[HSE06@PBE] zinc-blende InP, (110) slab, 12.6 Å slab: ionization potential = 5.58 eV [experimental value: ionisation energy = 5.69 eV ((110) face, photoelectric threshold)]
[DFT-PBE] Ni2Fe3 (space group I4/mmm, #139), (110) slab, 7.1 Å slab: mean distance to the nearest neighbour = 2.473 Å, distance between the film's outermost nuclei = 5.316 Å, shortest distance between two atoms = 2.460 Å
[DFT-PBEsol] GaInNSb (space group R3m, #160), (11-20) slab, 7.8 Å slab: mean distance to the nearest neighbour = 2.139 Å, distance between the film's outermost nuclei = 7.245 Å, shortest distance between two atoms = 1.865 Å
[r2SCAN+D3(BJ)-ATM] MoNbSe4 (space group Cm, #8), 2D slab, 3-layer-thick film: work function = 5.69 eV
[DFT-PBEsol] Ag (space group R-3m, #166), (0001) slab, 7.1 Å slab: surface energy = 0.96 J/m2 [experimental value: Ag (Fm-3m): mean surface energy = 1.14 J/m² (crystal-vapour)]
[PET-OMAD-S (machine-learned potential)] SrBaO2 (space group P4/mmm, #123), (110) slab, 10.9 Å slab: surface energy = 0.38 J/m2
[DFT-PBE] Sn4Se7S (space group R3m) (remark: doubtful: the gap is so narrow that the bands may be inverted): electron effective mass = 0.32 m_e
[DFT (LDA)] Pd8In2Se (space group P4/mmm), Sn substituting for In, 12.5% Sn: density of states within about 0.4 eV of the Fermi level = 0.357 states/eV per atom
[DFT-PBE] AlGaInN3 (space group P3m1, #156): electron effective mass = 0.12 m_e
[DFT-PBEsol] cubic perovskite CsCaF3 (space group Pm-3m), neutral Cs vacancy, 35-atom cell: net spin moment of the cell = 1 μB, largest spin moment on one atom = 0.050 μB
[revPBE] CoPt2Cu (space group Pmmm), (110) surface, 8.6 Å film (remark: doubtful): spin polarisation near the Fermi level = -51.29 %
[r2SCAN+D4] Be3ZnSTeSe2 (space group Cm), (010) surface, 15.2 Å film: electron affinity = 3.79 eV
[MACE-MPA-0+D3(BJ) (machine-learned potential)] Ga2Al2SbAs3 (space group Cmm2, #35): bulk modulus = 71 GPa
[HSE06@PBE] Al2Rb2As2O7 (space group Imm2, #44): calculated band gap = 4.77 eV
[DFT (LDA)] SnCa (space group Cmcm, #63), (010) slab, 16.9 Å slab: density of states within about 0.2 eV of the Fermi level = 0.476 states/eV per atom
[DFT-r2SCAN] Zn5S3SeTe (space group Imm2, #44), (010) slab, 5.9 Å slab: mean distance to the nearest neighbour = 2.343 Å, distance between the film's outermost nuclei = 4.686 Å, shortest distance between two atoms = 2.280 Å